BaCaS2 in P63/mmc, Y substituting for Ca, 1 in 8
functional: vdW-DF3-opt2
calculated largest eigenvalue gap in the neighborhood of the Fermi level: 1.820 eV
calculated energy of the lowest unoccupied state relative to the highest occupied state: 0.000 eV

Chevrel-phase Mo3S4, carbon-on-sulfur substitution (C(S)) (4-fold site), 1 of 16 replaced
functional: PBE0-1/3
remark: doubtful: the k-mesh, or the interpolation on it, may be too coarse
calculated largest eigenvalue gap in the neighborhood of the Fermi level: 1.103 eV
calculated energy of the lowest unoccupied state relative to the highest occupied state: 1.103 eV
experiment: undoped Mo3S4 (Mo6PbS8 type, R-3): band gap = 0 eV (a metal, no gap)

La2GeMoO8 in I-4
functional: DFT-LDA
calculated largest eigenvalue gap in the neighborhood of the Fermi level: 2.480 eV
calculated energy of the lowest unoccupied state relative to the highest occupied state: 2.480 eV

KMgAgSe2 in C2/m, Ga substituting for Mg, 1 in 6
functional: hybrid DFT (HSE06)
calculated largest eigenvalue gap in the neighborhood of the Fermi level: 1.943 eV
calculated energy of the lowest unoccupied state relative to the highest occupied state: 0.000 eV

CoNa3O2 in P4_2/mnm, lithium-on-sodium substitution (Li(Na)) (11-fold site), 1 of 24 replaced
functional: GW (G0W0 from r2SCAN)
calculated largest eigenvalue gap in the neighborhood of the Fermi level: 1.513 eV
calculated energy of the lowest unoccupied state relative to the highest occupied state: 1.513 eV

chalcopyrite copper gallium disulfide, gold-on-gallium substitution (Au(Ga)), 12.5% Au-doped
functional: DFT-LDA
calculated largest eigenvalue gap in the neighborhood of the Fermi level: 0.893 eV
calculated energy of the lowest unoccupied state relative to the highest occupied state: 0.000 eV
experiment: undoped CuGaS2 (chalcopyrite, I-42d): band gap = 2.54 eV (single crystal, 10 K, A-exciton series limit, E parallel c, exciton reflectivity spectra)

ZnCd2S3 in Cm
functional: hybrid DFT (HSE06)
calculated largest eigenvalue gap in the neighborhood of the Fermi level: 2.276 eV
calculated energy of the lowest unoccupied state relative to the highest occupied state: 2.276 eV

calcium metavanadate in C2/m
functional: hybrid DFT (HSE06)
calculated largest eigenvalue gap in the neighborhood of the Fermi level: 4.592 eV
calculated energy of the lowest unoccupied state relative to the highest occupied state: 4.592 eV

Ge2SnF8, neutral tin antisite on the germanium site (Sn(Ge)) in a sheet, 33-atom simulation cell
functional: HISS
calculated largest eigenvalue gap in the neighborhood of the Fermi level: 5.569 eV
calculated energy of the lowest unoccupied state relative to the highest occupied state: 5.569 eV

YSiO in R-3m, antimony-on-silicon substitution (Sb(Si)), 1 of 14 replaced
functional: hybrid DFT (HSE06)
calculated largest eigenvalue gap in the neighborhood of the Fermi level: 1.179 eV
calculated energy of the lowest unoccupied state relative to the highest occupied state: 0.000 eV

MoVCrO7 in P-1
functional: HSE12s
calculated largest eigenvalue gap in the neighborhood of the Fermi level: 4.209 eV
calculated energy of the lowest unoccupied state relative to the highest occupied state: 4.209 eV
maximum spin magnetic moment on a single atom: 2.588 μB

WNiSrRaO6 in F-43m, sulfur-on-oxygen substitution (S(O)), 1 of 24 replaced
functional: hybrid DFT (HSE06)
remark: not the ground state
calculated largest eigenvalue gap in the neighborhood of the Fermi level: 3.222 eV
calculated energy of the lowest unoccupied state relative to the highest occupied state: 3.222 eV
total spin moment m_s of the cell: 8 μB
maximum spin magnetic moment on a single atom: 1.779 μB

SnCoAc2O6 in C2/m, aluminum-on-cobalt substitution (Al(Co)), 1 of 4 replaced
functional: hybrid DFT (HSE06)
remark: not the ground state; doubtful: the cell isn't fully relaxed
calculated largest eigenvalue gap in the neighborhood of the Fermi level: 1.290 eV
calculated energy of the lowest unoccupied state relative to the highest occupied state: 1.290 eV
total spin moment m_s of the cell: 8 μB
maximum spin magnetic moment on a single atom: 2.689 μB

CdAgCsTe2 in I-4m2, bismuth-on-tellurium substitution (Bi(Te)), 25% Bi-doped
functional: DFT (r2SCAN)
calculated largest eigenvalue gap in the neighborhood of the Fermi level: 0.971 eV
calculated energy of the lowest unoccupied state relative to the highest occupied state: 0.000 eV

Cd2Sn2PAs3 in C2
functional: B3LYP
calculated largest eigenvalue gap in the neighborhood of the Fermi level: 0.478 eV
calculated energy of the lowest unoccupied state relative to the highest occupied state: 0.478 eV

hexagonal caesium cadmium bromide, neutral cadmium interstitial (Cd(i)), 30-atom simulation cell
functional: MVS
calculated largest eigenvalue gap in the neighborhood of the Fermi level: 2.704 eV
calculated energy of the lowest unoccupied state relative to the highest occupied state: 2.704 eV
experiment: undoped CsCdBr3 (P63/mmc): optical gap = 4.1 eV (experimental value quoted from earlier work)

cesium tetrachloroferrate(III) in Pnma
functional: DD-r2SCANH
calculated largest eigenvalue gap in the neighborhood of the Fermi level: 6.002 eV
calculated energy of the lowest unoccupied state relative to the highest occupied state: 6.002 eV
maximum spin magnetic moment on a single atom: 4.181 μB

MnCsTe2 in P-1, cadmium-on-manganese substitution (Cd(Mn)), 1 of 8 replaced
functional: PBE0
calculated largest eigenvalue gap in the neighborhood of the Fermi level: 0.611 eV
calculated energy of the lowest unoccupied state relative to the highest occupied state: 0.000 eV
total spin moment m_s of the cell: 3 μB
maximum spin magnetic moment on a single atom: 4.229 μB

K3AuSn4 in Pmmn, Sb substituting for Sn (site 2 of 2), 1 in 16
functional: r2SCAN+rVV10
remark: doubtful
calculated largest eigenvalue gap in the neighborhood of the Fermi level: 0.217 eV

Cd4Mg2SeTe5 in Pmm2
functional: DFT (PBEsol)
calculated largest eigenvalue gap in the neighborhood of the Fermi level: 1.052 eV
calculated energy of the lowest unoccupied state relative to the highest occupied state: 1.052 eV

ordered Hf0.5Zr0.5S1.75Se0.25 in P3m1, phosphorus-on-sulfur substitution (P(S)) (site 1 of 7), 1 of 28 replaced
functional: DD-RSH-CAM
remark: doubtful: a hybrid seldom loses a moment, so this one has probably kept a false state from its start
calculated largest eigenvalue gap in the neighborhood of the Fermi level: 0.942 eV
calculated energy of the lowest unoccupied state relative to the highest occupied state: 0.000 eV
total spin moment m_s of the cell: 0.000 μB
maximum spin magnetic moment on a single atom: 0.000 μB

SnPb3SSe3 in Amm2, neutral vacant selenium site (Va(Se)) (next to 4 Pb and 2 Sn), 32-atom simulation cell
functional: hybrid DFT (HSE06)
calculated largest eigenvalue gap in the neighborhood of the Fermi level: 0.384 eV
calculated energy of the lowest unoccupied state relative to the highest occupied state: 0.384 eV

InGa3TeS3 in P3m1, Pb substituting for Ga (site 1 of 3), 1 in 12
functional: rMS-RPBEl
calculated largest eigenvalue gap in the neighborhood of the Fermi level: 0.241 eV
calculated energy of the lowest unoccupied state relative to the highest occupied state: 0.000 eV

ordered CdS0.125Te0.875 in Amm2, neutral vacant tellurium site (Va(Te)) (site 1 of 4), 32-atom simulation cell
functional: MN12-SX
calculated largest eigenvalue gap in the neighborhood of the Fermi level: 1.450 eV
calculated energy of the lowest unoccupied state relative to the highest occupied state: 1.450 eV